formula; symmetry; system; functional; remark; result; measured
MgCu₂O₄; Pbcm; -; DFT (r2SCAN); -; net magnetic moment μ 0.00 μB/atom; -
ZnBeO2; I-42d; temperature: 300, mass of: Be, mass: 65.4; Boltzmann equation in r2SCAN, with Be's mass set to 65.4; -; "Tr(κ_ph)/3 at room temperature from the phonon Boltzmann equation at the r2SCAN level, with one atomic species assigned a different mass 29.67 W/(m K); lattice thermal conductivity along the most conductive direction at room temperature (BTE, r2SCAN, atomic mass of one element changed) 31.52 W/(m K); minimum over directions of the lattice thermal conductivity κ_l at room temperature from r2SCAN Boltzmann transport with mass substitution on one element 25.98 W/(m K); r2SCAN-BTE phonon thermal conductivity anisotropy factor (highest/lowest direction) at room temperature after changing the atomic mass of one element 1.21; isotopically pure average lattice thermal conductivity at room temperature (r2SCAN, BTE, one element's mass changed) 30.95 W/(m K); average phonon linewidth-to-frequency ratio at room temperature from the r2SCAN Boltzmann transport equation with the mass of one element modified 1.21 %"; -
TcSc₂H₆; Fm3̄m; -; DFT (r2SCAN); the magnetic order is undecided; "maximum local magnetic moment 0.19 μB; magnetization 0.10 T; unsigned degree of spin polarisation at E_F 47 %; FM stabilisation energy against the most favourable competing order 1.8 meV per magnetic atom"; -
Mg2CdSb6; I4122; -; r2SCAN+rVV10; -; cell volume per atom 30.9 Å3/atom; -
Bi₂₈Sn₁₁Sr₂₈Rb₄; P23; -; r2SCAN+rVV10; -; "ρ 5.98 g/cm3; ΔE vs. competing phases 87 meV per atom; cohesive energy E_c 3.13 eV/atom"; -
Cd₄CeSr₄LiAs₇; R3m; -; DFT (r2SCAN); -; formation energy -1.02 eV/atom; -
Al₂AuTa₃C; Fd3̄m; -; DFT (r2SCAN); -; incompressibility 210 GPa; -
Pt₂Si; P6₃/mmc; -; DFT (r2SCAN); -; cell volume per atom 15.0 Å3/atom; Pt2Si (I4/mmm): volume = 15.49 Å³/atom (diffraction)
Cs₂Mg₂S₃O₁₂; P2₁3; -; HSE06, of the electrons alone, at long wavelengths; -; "refractive index 1.573; birefringence 0.000"; -
MnSi4P5; P1; -; r2SCAN, of the electrons alone, at long wavelengths; -; "birefringence 0.512; refractive index 4.304"; -
wurtzite CdS; -; -; Boltzmann equation in r2SCAN+rVV10; -; "Wigner coherence term as a fraction of the total lattice thermal conductivity at room temperature (r2SCAN, Boltzmann transport) 0.00 %; max-to-min anisotropy ratio of the phonon thermal conductivity at room temperature from r²SCAN BTE calculations 1.08; lattice contribution to the thermal conductivity along the least conducting axis at room temperature, calculated by solving the BTE with the r²SCAN functional 10.42 W/(m K); r2SCAN BTE mode-averaged phonon linewidth normalized by frequency at room temperature 0.90 %; average κ_lat (r2SCAN+vdW, 300 K) 10.7 W/(m K)"; thermal conductivity = 0.16 W/(cm K), or 16 W/(m K) (283 K)
Li2NiCuH6; Fm-3m; spin-orbit: if heavy; DFT (r2SCAN); -; "Allen-Dynes logarithmic average frequency ω_ln (r2SCAN, any SOC correction included) 65.8 meV; clean-limit London penetration depth (r2SCAN, with any spin-orbit correction) 43 nm; ξ_clean (r²SCAN, incl. spin-orbit coupling correction, if any) 144 nm; superconducting gap variation across the Fermi surface (r2SCAN, SOC-corrected where applicable) 29 %; λ⟨ω²⟩ (r2SCAN, with any SOC correction) 5595 meV²"; -
(0 1 1)-oriented OsSiS surface; Pmn2₁; -; DFT (r2SCAN); may be polar; γ_surf 1.66 J/m2; -
Yb2OsH6; Fm-3m; -; hybrid DFT (HSE06); -; calculated band-gap energy 1.92 eV; -
Pt₇Si₄; P4̄3m; -; DFT (r2SCAN); -; formation energy -0.68 eV/atom; -
YTlO₃; P6₃cm; -; DFT (r2SCAN); -; formation energy -2.32 eV/atom; -
Ti₂CaO₅; Pmmn; -; hybrid DFT (HSE06); -; lattice thermal conductivity along the most conductive direction at room temperature from the Boltzmann transport equation with HSE06 7.24 W/(m K); -
(1 2 1)-oriented AlPtNaO₄ surface; Imma; -; DFT (r2SCAN); may be polar; γ_surf 1.47 J/m2; -
Ag₃YS₃; R3̄; -; DFT (r2SCAN); -; cell volume per atom 21.5 Å3/atom; -
CoAlB₂O₆; R3̄; temperature: 300; Boltzmann equation in the hybrid HSE06; -; "directionally averaged HSE06 κ_L at room temperature 46.4 W/(m K); HSE06-BTE phonon thermal conductivity at room temperature, minimised over all directions 39.82 W/(m K); anisotropy factor κ_lat(max)/κ_lat(min) at room temperature from the BTE with the HSE06 hybrid functional 1.25; mean frequency-normalised phonon linewidth at room temperature from HSE06 Boltzmann transport 0.51 %; ratio of coherences' conductivity κ_C to total lattice thermal conductivity at room temperature (Boltzmann equation, HSE06) 0.64 %"; -
CoNbMgB₆; Pmma; -; DFT (PBEsol); -; net magnetic moment μ 0.00 μB/atom; -
Pd3PtI4Br4; P21; -; DFT (r2SCAN); -; incompressibility 7 GPa; -
Ba5Pd4Cu4; Pmma; -; r2SCAN+rVV10; -; "modulus of rigidity (G) 19 GPa; tensile modulus 51 GPa"; -
Hf₂Nd₂O₇ pyrochlore; -; -; DFT (r2SCAN); -; cell volume per atom 13.8 Å3/atom; -
Cs2PbSi; I-42d; -; DFT (r2SCAN); -; r2SCAN electronic dielectric constant 7.21; -
Cu₄TlRbCs₂Ge₄Se₁₂; P4cc; -; hybrid DFT (HSE06); -; calculated band-gap energy 2.23 eV; -
Y₃N₂S; P3̄m1; -; DFT (r2SCAN); -; "ρ 5.43 g/cm3; ΔE vs. competing phases 6 meV per atom; cohesive energy E_c 6.20 eV/atom; D(E_F) 0.20 per eV per atom"; -
CrO₂; I4/m; -; DFT (r2SCAN); -; cell volume per atom 11.6 Å3/atom; CrO2 (P42/mnm): volume = 9.50 Å³/atom (diffraction)
MgTa3N4; Pmma; -; DFT (r2SCAN); -; calculated band-gap energy 0.00 eV; -
RuP₄; P4₁2₁2; temperature: 600, bands: hse06, carriers: holes, doping: 19; AMSET without the carriers' screening of phonons (r2SCAN's bands fitted to HSE06's, with spin-orbit coupling); -; "Seebeck coefficient calculated with AMSET at 600 K and a hole concentration of 10¹⁹ cm⁻³ 501 μV K⁻¹; AMSET power factor S²σ at optimal hole doping at 600 K 78.0 μW/(cm K²); doping-optimised p-type AMSET power factor along the most favourable axis at 600 K 86.2 μW/(cm K²); thermoelectric power factor (PF) anisotropy ratio, best/worst axis, with hole doping optimized for the best axis (AMSET, T = 600 K) 1.4; p-type zT_max at 600 K for an assumed κ_lat 1.97"; -
Ta(AsO3)(TeO3); P21; -; DD-RSH-CAM with spin-orbit coupling; -; calculated band-gap energy 5.60 eV; -
SiB₂O₅; C222₁; -; DFT (r2SCAN); -; cell volume per atom 13.8 Å3/atom; -